We ran PBE on SiGe7 (Amm2) and found that its volume is 23.5 Å³/atom.

Experimentally, unstrained ZrO2 (Pca21) has a volume of 11.28 Å³/atom (diffraction). When ZrO2 (Pca21) (+0.75% uniaxial strain along [001]) is calculated with PBE, the volume is 11.6 Å³/atom.

When Al4As3Sb (Cm) is calculated with r2SCAN+D3(BJ), the hole mass (harmonic mean over directions) is 0.246 m_e.

We ran PBE on Cs4HfTiCl12 (R-3m) (remark: doubtful) and found that its mean electron effective mass is 6.41 m_e.

When ZnZrI6 (R3) is calculated with PBE+D3(BJ), the volume is 36.3 Å³/atom.

We ran PET-MAD-S 1.6 (machine-learned potential) on K2WAgBr6 (Fm-3m) and found that its formation energy is -0.98 eV/atom.

We ran PBE on HfZrN2 (P-6m2) and found that its density is 10.37 g/cm³, its mean distance to the nearest neighbour is 2.282 Å, its lattice constant a is 3.172 Å, its lattice constant c is 5.468 Å and its mean distance from the Zr site to its 6 nearest neighbours is 2.293 Å.

We ran PET-OMat-S (machine-learned potential) on a two-dimensional crystal of HfZrSe4 (+1.6% in-plane biaxial strain) and found that its energy relative to the unstrained cell is 4.876 meV/atom and its mean in-plane stress, positive in tension is 1.138 N/m.

When Pb4Sn3Te7 (C2/m) is calculated with MACE-MPA-0 (machine-learned potential), the lowest optical phonon at the zone centre (negative if imaginary) is 14.78 cm⁻¹.

We ran HSE06 on In2AlP3 (P3m1) and found that its calculated smallest direct gap is 1.980 eV.

When unstrained LiBiO3 (Pccn) is measured, the band gap is 1.63 eV. We ran PBEsol+D3 on LiBiO3 (R-3c) (biaxial ε∥ = -1%, (0001) plane) and found that its calculated smallest direct gap is 0.513 eV.

We ran PBEsol on MgZn2O3 (P3m1) (biaxial ε∥ = +0.75%, (0001) plane) and found that its energy relative to the unstrained cell is 0.785 meV/atom and its mean in-plane stress, positive in tension is 1.533 GPa.

Experiment gives unstrained SnO2 (rutile, P42/mnm) a band gap of 3.59 eV. When rutile SnO2 (P42/mnm) (+2% biaxial strain in the (110) plane) is calculated with AM05, the calculated smallest direct gap is 0.533 eV.

As measured, TlI (Cmcm) has a volume of 38.86 Å³/atom (diffraction). We ran rev-vdW-DF2 on orthorhombic TlI and found that its volume is 39.0 Å³/atom.

We ran LDA on ZrHf2SSe5 (P3m1) and found that its calculated smallest direct gap is 1.076 eV.

When Ga3Al3As5Bi (P3m1) is calculated with PET-OMat-S (machine-learned potential), the lowest optical phonon at the zone centre (negative if imaginary) is 31.77 cm⁻¹.

Experiment gives BPO4 (I-4) a = 4.341, c = 6.637 Å (tetragonal, ordered low-cristobalite superstructure, powder X-ray diffraction) and a density of 2.76 g/cm³ (high-cristobalite type, flotation). We ran PBE on cristobalite-type BPO4 (I-4) and found that its lattice constant a is 4.440 Å, its lattice constant c is 6.711 Å, its density is 2.656 g/cm³ and its mean distance to the nearest neighbour is 1.485 Å.

We ran SevenNet-0 (machine-learned potential) on HfZrGe2O8 (I-4) (biaxial ε∥ = -1.5%, (001) plane) and found that its volume is 10.5 Å³/atom.

When TiMoTe4 (P-6m2) (-1% uniaxial strain along [1-100]) is calculated with rev-vdW-DF2, the density of states within about 0.2 eV of the Fermi level is 0.347 states/eV per atom, the energy relative to the unstrained cell is 0.661 meV/atom and the uniaxial stress, positive in tension is -0.695 GPa.

We ran PBEsol on CsLiAg2Cl6 (I-4m2) (pressure: 1.5 GPa) and found that its calculated band gap is 0.00 eV.

We ran PET-OMat-S (machine-learned potential) on Ga3Ge2 (P4/mbm) and found that its formation energy is 0.17 eV/atom.

When Al2NP (R3m) (+1.6% uniaxial strain along [1-100], other dimensions held) is calculated with r2SCAN+D3(BJ)-ATM, the calculated band gap is 0.00 eV.

We ran PET-MAD-S 1.6 (machine-learned potential) on Ti2HfCN2 (I4mm) (+1.2% biaxial strain in the (001) plane) and found that its volume is 10.8 Å³/atom.

We ran PBEsol on La2TiScO6 (P4/mmm) and found that its formation energy is -3.34 eV/atom.